formula & symmetry & case & theory & remark & result & experiment \\
\hline
Bi$_{2}$CoZr$_{3}$Hf$_{3}$ & No. 189 & +1% biaxial strain parallel to (0001) & TPSS & - & computed band gap 0.00 eV & - \\
Hg2Zn2S3Te & R3m & +1% biaxial strain in the (11-20) plane, other dimensions held & Stillinger-Weber (force field) & - & energy relative to the unstrained cell 2.650 meV/atom; mean in-plane stress, positive in tension 1.714 GPa & - \\
AgCuMgSiS4 & I-4 & - & PET-OMAD-S+D3(BJ) (machine-learned potential) & - & bulk modulus 81 GPa & - \\
Pt$_{2}$TaSSe$_{5}$ & No. 156 & - & HSE06 hybrid DFT & - & density of states within about 0.2 eV of the Fermi level 0.215 states/eV per atom & - \\
CoTiSi & No. 189 & - & r2SCAN meta-GGA & - & volume 12.7 Å³ per atom & - \\
SnCu$_{6}$ & No. 166 & - & MS0 & doubtful: it includes the strain energy of another functional's geometry & formation energy 0.03 eV per atom & - \\
NiW & No. 51 & - & BLYP & - & lowest optical phonon at the zone centre (negative if imaginary) 52.72 cm⁻¹ & - \\
C$_{4}$H$_{24}$Cl$_{2}$N$_{8}$NiO$_{8}$Se$_{4}$ & No. 2 & - & DFT (PBEsol) & - & net magnetic moment 0.04 μB per atom & - \\
Ag7Cu3 & C2/m & - & r2SCAN meta-GGA & - & formation energy 0.06 eV per atom & - \\
MoTi$_{5}$Si$_{2}$ & No. 115 & - & DFT (PBEsol) & - & density of states within about 0.2 eV of the Fermi level 1.374 states/eV per atom & - \\
Fe$_{3}$SrBa$_{2}$O$_{9}$ & No. 164 & +0.75% shear, axes [11-20] and [1-100] & SevenNet-0 (machine-learned potential) & - & energy relative to the unstrained cell 0.113 meV/atom; shear stress 0.387 GPa & - \\
Hf3S4SeTe & P3m1 & +1.6% biaxial strain in the (0001) plane, other dimensions held & N12 & - & density of states within about 0.2 eV of the Fermi level 0.221 states/eV per atom & - \\
MgZnSeTe & R3m & - & DFT (PBEsol) & - & formation energy -0.68 eV per atom & - \\
Y6AsP4Bi & C2/m & -0.8% uniaxial strain along [001] & DFT (PBEsol) & - & volume 23.5 Å³ per atom & - \\
ordered CsRbHgP$_{0.5}$As$_{0.5}$ & No. 6 & - & r2SCAN meta-GGA & - & formation energy -0.31 eV per atom & - \\
CO$_{2}$ & No. 62 & under 1 GPa pressure & rVV10 & - & computed smallest direct gap 6.441 eV & - \\
Na2LiSbSe4 & I-4 & - & mBJ & - & onset of strong absorption (10 per μm) 2.741 eV; reflectance at 589 nm 17.22 %; refractive index at 589 nm 2.418; extinction coefficient at 589 nm 0.000; refractive index at 193 nm 1.278; extinction coefficient at 193 nm 0.411 & - \\
C$_{10}$H$_{6}$Cl$_{2}$N$_{2}$S$_{2}$ & No. 2 & - & rVV10 & - & computed band gap 2.20 eV & - \\
Pt$_{2}$RuTiSi$_{5}$ & No. 156 & - & r2SCAN meta-GGA & - & density 7.882 g/cm³; mean distance to the nearest neighbour 2.460 Å; lattice constant a 4.004 Å; lattice constant c 10.31 Å; mean distance from the Pt site to its 8 nearest neighbours 2.515 Å & - \\
Al$_{4}$Ti$_{2}$Y & No. 139 & - & r2SCAN meta-GGA & - & formation energy -0.48 eV per atom & - \\
Ag$_{2}$SiO$_{3}$ & No. 19 & +0.75% biaxial strain parallel to (001) & SevenNet-l3i5 (machine-learned potential) & - & energy relative to the unstrained cell 0.317 meV/atom; mean in-plane stress, positive in tension 0.487 GPa & - \\
Cu$_{2}$ErMg & No. 225 & - & r2SCAN meta-GGA & not the ground state & bulk modulus 75 GPa & - \\
C$_{22}$H$_{10}$Cl$_{4}$N$_{2}$ & No. 2 & under 1.5 GPa pressure & r2SCAN+D3(BJ) & doubtful & hole mass (harmonic mean over directions) 1.806 m_e & - \\
PbZn$_{4}$Au$_{5}$ & No. 123 & - & DFT (PBEsol) & - & bulk modulus 114 GPa & - \\
Pd$_{6}$Ti$_{2}$HfMg$_{3}$ & No. 65 & - & optB86b-vdW & doubtful: it includes the strain energy of another functional's geometry & formation energy -0.64 eV per atom & - \\
L10 FeNi & P4/mmm & - & EAM (force field) & - & volume 10.3 Å³ per atom & volume 11.49 Å³/atom (diffraction) \\
CsCl-type ScSb & - & - & DFT (PBEsol) & - & density of states within about 0.2 eV of the Fermi level 1.348 states/eV per atom & - \\
Mg4Nb2O9 & P3 & - & DFT (PBEsol) & - & formation energy -2.73 eV per atom & Mg4Nb2O9 (P-3c1): formation enthalpy -4424 kJ/mol, or -3.057 eV/atom (powder, DSC heat of reaction of MgO with Nb2O5) \\
BaCaGeS₄ & P2₁/m, no. 11 & ε_[100] = -1%, uniaxial & PET-OMat-S (machine-learned potential) & - & volume 26.2 Å³ per atom & - \\
Zr3PdNi3As4 & Pm & - & SCAN & - & density of states within about 0.4 eV of the Fermi level 0.335 states/eV per atom & - \\
Tl$_{4}$CuIr$_{3}$La$_{2}$ & No. 115 & - & optPBE-vdW & - & volume 23.8 Å³ per atom & - \\
ErZrCo2 & Fm-3m & -1.5% biaxial strain in the (110) plane & DFT (PBEsol) & - & largest spin moment on one atom 2.610 μB; mean in-plane stress, positive in tension -2.975 GPa & - \\